DFT results

| compound | space group | case | theory | calculated E<sub>gap</sub> [eV] | observed |
|---|---|---|---|---|---|
| rhombohedral MgCN<sub>2</sub> | R-3m, #166 | - | GW (G₀W₀@r²SCAN) | 6.51 | - |
| Cs2FeCdC6N6 | Fm-3m | at 4 GPa | BLYP | 4.49 | - |
| hexagonal N | P6<sub>3</sub>/mmc, #194 | +4.5% strain along the [11-20] axis, no transverse cell relaxation | HSE06+D3 | 9.28 | N2 (Pa-3): optical gap 8.5 eV (film, 6 K, VUV absorption) |
| tetragonal SnSi<sub>5</sub> | I-4m2, #119 | - | v2-sregTM | 0.34 | - |